Computed values

vdW-DF2 run on tetragonal Ti2RuNi2Al5 in P4/mmm, #123 finished: calculated band gap = 0.00 eV
optB86b-vdW run on Mo2GaC MAX phase in P63/mmc, #194, under uniaxial strain of -0.75% in the [11-20] direction finished: calculated band gap = 0.00 eV [experiment: unstrained Mo2GaC (MAX phase, P63/mmc): band gap = 0 eV (a metal, no gap)]
vdW-DF-cx run on tetragonal V5Mn4Cu in P4/mmm, #123 finished: density of states within about 0.2 eV of the Fermi level = 0.565 states/eV per atom
rSCAN run on trigonal Mg2Be4Se3Te3 in P3m1, #156 finished: electron effective mass = 0.38 m_e
rVV10 run on monoclinic TaTi2Se6 in C2/m, #12, at the lattice parameters of TaSn2Se6 finished: magnetic moment = 0.09 μB/atom
DFT (r2SCAN) run on cubic FeGa in Pm-3m, #221 finished: volume = 12.7 Å³/atom [experiment: FeGa (R-3m): volume = 13.33 Å³/atom (diffraction)]
hybrid DFT (HSE06) run on monoclinic Ca2MnBiO6 in C2/m, #12, -2.4% strain along the [010] axis, no transverse cell relaxation finished: calculated band gap = 0.00 eV
DFT (r2SCAN) run on rhombohedral PdF3 in R-3c, #167 finished: lattice constant a = 5.043 Å, density = 5.196 g/cm³, mean distance to the nearest neighbour = 2.009 Å, shortest distance from Pd to its first shell of neighbours = 2.009 Å, longest distance from Pd to its first shell of neighbours = 2.009 Å [experiment: a = 5.009, c = 14.118 Å (diffraction)]